monoclinic Cr5Te8 (C2/m) was studied in HSEsol, where its magnetic moment per atom equals 1.14 μB per atom. Measurements on CrTe1.6 (alloy, C2/m) find a saturation moment per atom of 0.9231 μB (saturation magnetization).
MnRh5Ni2 (I4/mmm) was studied in DFT-r2SCAN, where its heat of formation equals -0.07 eV per atom.